Computed values

Q: What does hybrid DFT (HSE06) give for Y2ScAlO6 (P-6m2) (at 6 GPa)?
A: The calculated energy band gap is 4.95 eV.

Q: What does HSE06@PBE give for tetragonal LaHf₂TaO₈ (I4̄)?
A: The calculated energy band gap is 5.86 eV.

Task: estimate the HSE06@PBE result for monoclinic SrC₂N₂Te₂ (C2/c).
Answer: calculated energy band gap 3.24 eV

Task: estimate the LAK result for Mg7Al (P-6m2).
Answer: calculated energy band gap 0.00 eV

Q: What does DFT-PBEsol give for LiCuIn2Te4 (I-4)?
A: The calculated energy band gap is 0.64 eV.

Task: estimate the LAK result for rhombohedral LiBiTe₂ (R3m).
Answer: calculated energy band gap 0.76 eV

Q: What does DFT-PBE give for monoclinic Ba₂LaSbO₆ (C2/m) (at 12 GPa)?
A: The calculated energy band gap is 4.57 eV.

Q: What does revPBE give for cubic ordered CdTe₀.₇₅Se₀.₂₅ (P4̄3m)?
A: The calculated energy band gap is 0.59 eV.

Task: estimate the DFT-PBE result for GeSiC2 (R3m).
Answer: calculated energy band gap 1.45 eV

Q: What does DFT-PBEsol give for cubic Ba₂ZrSnO₆ (Fm3̄m)?
A: The calculated energy band gap is 4.13 eV.
In the lab, BaZr0.5Sn0.5O3 (alloy, Pm-3m) shows a band gap of 4.2 eV (UV-vis diffuse reflectance at room temperature).

Q: What does DFT (LDA) give for rhombohedral GaAlO₃ (R32)?
A: The calculated energy band gap is 3.57 eV.
Measurements on GaAlO3 (alloy, R-3c) find a band gap of 6.45 eV (film, XPS energy-loss onset).

Q: What does HSE03 give for monoclinic In₄AlGaN₆ (Cm)?
A: The calculated energy band gap is 1.32 eV.